| Crystal | Symmetry | System | Method | Remark | Result | expt. |
|---|---|---|---|---|---|---|
| Na2PdS2 | Cmc21 | Pb substituting for Na (7-fold site), 1 in 12 | r2SCAN+SOC | - | substitutional energy 2.31 eV | - |
| tetragonal ErPd2Si2 | I4/mmm | - | BEEF-vdW | - | D(E) averaged from about 0.4 eV below to about 0.4 eV above E$_{F}$ 1.191 states/eV per atom; spin polarisation near the Fermi level -56.42 %; largest single-site spin moment (m$_{max}$) 2.499 μB | ordered moment 8.2 μB (for Er, 166Er Mössbauer hyperfine field) |
| V$_{6}$Fe$_{7}$ | R$\bar{3}$m | (10$\bar{1}$1) surface, 11.8 Å slab | r2SCAN+rVV10 | doubtful | work function Φ 4.10 eV | - |
| Ca$_{2}$ScPt$_{7}$P$_{3}$ | I$\bar{4}$m2 | neutral missing P atom (v$_\text{P}$) (4-fold site), supercell size: 26 atoms | optB86b-vdW | - | D(E) averaged from about 0.4 eV below to about 0.4 eV above E$_{F}$ 0.404 states/eV per atom | - |
| CaMg$_{5}$Se$_{6}$ | C2/m | neutral missing Mg atom (v$_\text{Mg}$) (site 1 of 3), supercell size: 36 atoms | HSE06 | - | calculated largest eigenvalue gap in the neighborhood of the Fermi level 3.016 eV; calculated occupied-unoccupied gap 0.000 eV | - |
| BaIn$_{2}$Ga$_{2}$ | I4/mmm | (100) surface, 9.5 Å slab | r2SCAN+D3(BJ) | doubtful: it includes the strain energy of another functional's geometry | surface energy per unit area 0.80 J/m² | - |
| LiBa3SrBi3O12 | R-3m | - | TASK | doubtful | orientationally averaged effective hole mass (harmonic average) 1.289 m0 | - |
| Zn2Al2InMnS8 | C2/m | - | r2SCAN | - | total magnetic moment per atom 0.29 μB/atom | - |
| YIrBi | P31m | neutral missing Bi atom (v$_\text{Bi}$), 27-atom supercell, elemental reference states | HSE06 | doubtful: it includes the strain energy of another functional's geometry | E$_{f}$ 2.36 eV | - |
| CuPdAu10 | C2/m | - | PBEsol | doubtful: the k-mesh, or the interpolation on it, may be too coarse | average nearest-neighbor distance 2.804 Å; length of lattice vector a 7.989 Å; unit-cell edge length b 7.946 Å; unit-cell edge length c 6.472 Å; angle between the a and c axes of the conventional cell 107.6 degrees | - |
| Zr5TiZn4 | P4/mmm | neutral Zn vacancy (site 1 of 2), 40-atom cell, from the pure elements | HSE06 | doubtful: it includes the strain energy of another functional's geometry | E$_{f}$ 1.98 eV | - |
| MgZnGa$_{4}$O$_{8}$ | R3m | neutral missing Ga atom (v$_\text{Ga}$) (6-fold site), supercell size: 56 atoms | DD-r2SCANH | - | total spin moment m$_{s}$ of the cell 3 μB; largest single-site spin moment (m$_{max}$) 0.807 μB | - |